DFT results

## C<sub>3</sub>FN (space group P2<sub>1</sub>/m, no. 11)
HSE06+D3 results
density: 1.403 g/cm³
mean distance to the nearest neighbour: 1.194 Å
lattice constant a: 4.386 Å
lattice constant b: 5.961 Å
lattice constant c: 6.277 Å
β of the conventional cell: 95.27 °

## MgPb<sub>2</sub>Fe<sub>2</sub>S<sub>5</sub> (space group R3m, no. 160)
DFT (PBEsol) results
density: 6.198 g/cm³
mean distance to the nearest neighbour: 2.596 Å
lattice constant a: 3.710 Å
lattice constant c: 47.91 Å
mean distance from the Fe site to its 6 nearest neighbours: 2.503 Å

## Na<sub>2</sub>YGaS<sub>4</sub> (space group I-4, no. 82)
r2SCAN meta-GGA results
density: 2.622 g/cm³
mean distance to the nearest neighbour: 2.454 Å
lattice constant a: 6.439 Å
mean distance from the Y site to its 4 nearest neighbours: 2.603 Å

## Mg<sub>2</sub>ScZn (space group P4mm, no. 99)
r2SCAN meta-GGA results
density: 3.238 g/cm³
mean distance to the nearest neighbour: 2.922 Å
lattice constant a: 3.166 Å
lattice constant c: 8.132 Å
mean distance from the Zn site to its 8 nearest neighbours: 2.844 Å

## L12 HfIr<sub>3</sub>
r2SCAN meta-GGA results
density: 20.47 g/cm³
mean distance to the nearest neighbour: 2.787 Å
lattice constant a: 3.942 Å
mean distance from the Hf site to its 12 nearest neighbours: 2.787 Å
measured: a = 3.926 Å (diffraction)

## ZnCdAl<sub>2</sub>Ga<sub>2</sub>O<sub>8</sub> (space group C2/m, no. 12)
HSE06 hybrid DFT results
density: 5.687 g/cm³
mean distance to the nearest neighbour: 1.878 Å
lattice constant a: 10.12 Å
lattice constant b: 5.983 Å
lattice constant c: 5.827 Å
β of the conventional cell: 124.3 °

## BaSrCdP2 (space group Cmc21)
HSE06 hybrid DFT results
density: 4.634 g/cm³
mean distance to the nearest neighbour: 2.846 Å
lattice constant a: 4.422 Å
lattice constant b: 17.20 Å
lattice constant c: 7.525 Å
mean distance from the Cd site to its 4 nearest neighbours: 2.713 Å

## AgAuBr<sub>3</sub>Cl (space group Cc, no. 9)
r2SCAN+D3(BJ) results
density: 5.936 g/cm³
mean distance to the nearest neighbour: 2.462 Å
lattice constant a: 13.09 Å
lattice constant b: 4.134 Å
lattice constant c: 13.51 Å
β of the conventional cell: 117.4 °

## Co<sub>2</sub>CuAl (space group Fm-3m, no. 225)
r2SCAN meta-GGA results
density: 7.628 g/cm³
mean distance to the nearest neighbour: 2.452 Å
lattice constant a: 5.662 Å
mean distance from the Co site to its 8 nearest neighbours: 2.452 Å

## ZrCu2Ga (space group Fm-3m)
r2SCAN meta-GGA results
density: 8.104 g/cm³
mean distance to the nearest neighbour: 2.676 Å
lattice constant a: 6.181 Å
mean distance from the Cu site to its 12 nearest neighbours: 2.814 Å

## CdLu<sub>3</sub>N (space group Pm-3m, no. 221)
DFT (PBEsol) results
density: 10.90 g/cm³
mean distance to the nearest neighbour: 2.507 Å
lattice constant a: 4.630 Å
mean distance from the Lu site to its 2 nearest neighbours: 2.315 Å

## MoAlOCl<sub>4</sub> (space group C2/m, no. 12)
r2SCAN+rVV10 results
density: 3.083 g/cm³
mean distance to the nearest neighbour: 2.165 Å
lattice constant a: 11.94 Å
lattice constant b: 3.754 Å
lattice constant c: 7.056 Å
β of the conventional cell: 107.0 °